First-principles data

Within revPBE, Hf4ZnSn (C2/m) (under biaxial strain of +1.5% in the (001) plane) is found to have a volume of 22 A^3/atom.
CdHgZnTe3 (P3m1) was studied in DFT (PBE), where its volume equals 35 A^3/atom.
FeTaTe4 (P2/m) was studied in rev-vdW-DF2, where its volume equals 26 A^3/atom.
Within r2SCAN meta-GGA, Pt3NiAl4 (R3) (under biaxial strain of +1% in the (0001) plane) is found to have a volume of 14 A^3/atom.
ordered PbHgS1.75Se0.25 (Cm) was studied in DFT-LDA, where its volume equals 28 A^3/atom.
ordered CuIn0.5Al0.5O2 (R-3m) was studied in DFT (PBEsol), where its volume equals 12 A^3/atom.
Ge2Ga2Te5 (P-3m1) (under biaxial strain of +1% in the (0001) plane) was studied in rev-vdW-DF2, where its volume equals 27 A^3/atom.
rhodium (Rh) was studied in DFT (PBEsol), where its volume equals 13 A^3/atom. In experiments on it, the volume is 13.75 Å³/atom (diffraction).
TaNbC (P3m1) (under biaxial strain of +4.5% in the (10-10) plane) was studied in r2SCAN meta-GGA, where its volume equals 15 A^3/atom.
Within PBE+D3(BJ), NbWS2Se2 (P-6m2) (-1% biaxial strain in the (0001) plane) is found to have a volume of 19 A^3/atom.
Within DFT (PBE), Ga3PAs2 (Cm) (-2.4% strain applied along the [001] axis) is found to have a volume of 22 A^3/atom.
Within DFT (PBE), lithium aluminum hydride (LiAlH4) (P-43m) is found to have a volume of 11 A^3/atom. Experimentally, LiAlH4 (P21/c) has a volume of 11.47 Å³/atom (diffraction).
Within PBE+D3(BJ), TaSbCl (P3m1) (at a pressure of 4 GPa) is found to have a volume of 20 A^3/atom.
Within r2SCAN+D3(BJ), zirconium trichloride (ZrCl3) (P63/mcm) (under biaxial strain of +0.8% in the (0001) plane) is found to have a volume of 27 A^3/atom. In the lab, unstrained ZrCl3 (C2/m) shows a volume of 40.84 Å³/atom (diffraction).
Within DFT-LDA, ordered BeSe0.75S0.25 (P-43m) (under biaxial strain of -1% in the (111) plane) is found to have a volume of 15 A^3/atom.
Within DFT (PBEsol), W2MoSi6 (C222) is found to have a volume of 13 A^3/atom.
Within PBE+D3(BJ), Sb4SeTe5 (C2/m) is found to have a volume of 31 A^3/atom.
Within PBE+SOC, CaCdAsI (Pmm2) is found to have a volume of 40 A^3/atom.
Within PW91, ordered ZnS0.5Se0.5 (R3m) (+2.4% strain applied along the [0001] axis) is found to have a volume of 22 A^3/atom.
ordered GeSe0.2Te0.8 (R3m) was studied in PET-OMAD-S (machine-learned potential), where its volume equals 28 A^3/atom.
Within SevenNet-l3i5 (machine-learned potential), Zr5C2N3 (R-3m) (-2.4% biaxial strain in the (0001) plane) is found to have a volume of 12 A^3/atom.
CaMgNH (Imma) was studied in r2SCAN meta-GGA, where its volume equals 13 A^3/atom.
Ca2InTaO6 (P4/mmm) was studied in vdW-DF-cx, where its volume equals 13 A^3/atom.
BaPbZr2O6 (Pmm2) was studied in DFT (PBEsol), where its volume equals 15 A^3/atom.